First-principles data

Within r²SCAN+rVV10, ZnAgPd2 [#225] is found to have a volume per atom of 14.9 Å^3/atom. In7P2Sb5 [R3m] was studied in r2SCAN, where its volume per atom equals 32.4 Å^3/atom. Within BEEF-vdW, La2O3 [#148] is found to have a formation energy per atom of -3.45 eV/atom. As measured, La2O3 (P-3m1) has a formation enthalpy of -1790 kJ/mol (298 K, thermochemical tables). rutile RuO2 was studied in rVV10, where its volume per atom equals 10.9 Å^3/atom. In experiments on it, the volume is 10.46 Å³/atom (diffraction). Ga4InP2As3 [#160] (+2.4% biaxial strain in the (0001) plane) was studied in r2SCAN, where its total energy per atom referenced to zero strain equals 13.04 meV atom⁻¹ and its mean in-plane normal stress in the tension-positive convention equals 3.654 GPa. TiNiSi4 [R-3m] was studied in SCAN+rVV10, where its near-Fermi-level density of states (DOS, window half-width ≈ 0.2 eV) equals 0.321 states/eV per atom. Within LDA, Hf2S2SeTe [#156] is found to have a near-Fermi-level density of states (DOS, window half-width ≈ 0.2 eV) of 0.256 states/eV per atom. Within PET-OMAD-S (machine-learned potential), PtTiGe [#186] is found to have a C44 of 52.80 GPa, a VRH Poisson's ratio of 0.354, an isotropic aggregate VP of 4.393 km s⁻¹, a polycrystalline shear wave velocity of 2.087 km s⁻¹ and a Debye temperature from elastic wave velocities of 278.1 K. La6Sb3Se2S [C2/m] (-1.5% uniaxial strain along [010]) was studied in r2SCAN (remark: without LO-TO splitting), where its highest optical phonon frequency at Γ equals 194 cm^-1. Within EAM (force field), NiCuAg8 [#65] (-1.5% biaxial strain in the (001) plane) is found to have a lowest q = 0 optical phonon frequency ν_opt (minus sign if imaginary) of 67.37 cm^-1. ZnTiZr [#107] was studied in r2SCAN, where its near-Fermi-level density of states (DOS, window half-width ≈ 0.2 eV) equals 0.946 states/eV per atom, its mean magnitude of the group velocity on the Fermi surface equals 2.921 10⁵ m/s, its ħω_p (directional average) equals 3.786 eV, its basal-plane Drude plasma energy ħω_p equals 4.060 eV, its ωp ∥ c equals 3.167 eV and its ρ0λ averaged over transport directions equals 11.91 10⁻¹⁶ Ω m². Within MS2, NbSe [P-6m2] (on the lattice of NbS) is found to have a near-Fermi-level density of states (DOS, window half-width ≈ 0.2 eV) of 0.543 states/eV per atom and a mean magnitude of the group velocity on the Fermi surface of 6.012 10⁵ m/s. B4PAs2Sb [Pmm2] was studied in PBEsol, where its compression modulus equals 136 GPa. Within M06-SX, CuNiZr4 [#123] is found to have a near-Fermi-level density of states (DOS, window half-width ≈ 0.2 eV) of 0.392 states/eV per atom. Within PET-MAD-S 1.6 (machine-learned potential), Hg8S5Te3 [P3m1] is found to have a lowest q = 0 optical phonon frequency ν_opt (minus sign if imaginary) of 12.25 cm^-1. 2H-NiBaO3 [#194] (-0.75% biaxial strain in the (10-10) plane) was studied in PBEsol, where its total energy per atom referenced to zero strain equals 1.009 meV atom⁻¹ and its mean in-plane normal stress in the tension-positive convention equals -1.692 GPa. TiZrSr2O6 [#12] was studied in rigid-ion Morse (force field), where its Hill shear modulus equals 36.63 GPa, its isotropic Young's modulus in the Voigt–Reuss–Hill (VRH) scheme equals 102.2 GPa, its VRH Poisson's ratio equals 0.396, its isotropic aggregate VP equals 6.384 km s⁻¹, its polycrystalline shear wave velocity equals 2.654 km s⁻¹ and its Debye temperature from elastic wave velocities equals 379.1 K. magnesiocoulsonite (V2MgO4) (-0.8% uniaxial strain along [001]) was studied in LDA (remark: not the ground state), where its near-Fermi-level density of states (DOS, window half-width ≈ 0.4 eV) equals 0.668 states/eV per atom, its spin polarization near the Fermi level equals 75.72 % and its highest spin magnetic moment among all atomic sites equals 1.940 μ_B. Experiment gives V2MgO4 (Fd-3m) an ordered moment of 0.47 μB (for V, the component along c, at a low temperature, by neutron diffraction, on a single crystal). AgZnCa3Ba [#44] was studied in HSE06, where its calculated band gap Eg equals 0.00 eV. Within HSE06, Ag4Al3 [Immm] (-2% biaxial strain in the (001) plane) is found to have a calculated band gap Eg of 0.00 eV. Ru2AgCu3 [Amm2] (at 3 GPa) was studied in PBEsol (remark: without LO-TO splitting), where its highest optical phonon frequency at Γ equals 247 cm^-1. SrGe2Br6 [#12] was studied in HSE06, where its calculated minimum direct band gap equals 3.452 eV. Within HSE06, Rh3Sc2Y [#123] (remark: doubtful: it includes the strain energy of another functional's geometry) is found to have a formation energy per atom of -1.17 eV/atom. Within PBEsol, In2Zn2MgO6 [#160] (-1% biaxial strain in the (11-20) plane) is found to have a total energy per atom referenced to zero strain of 1.355 meV atom⁻¹ and a mean in-plane normal stress in the tension-positive convention of -1.692 GPa.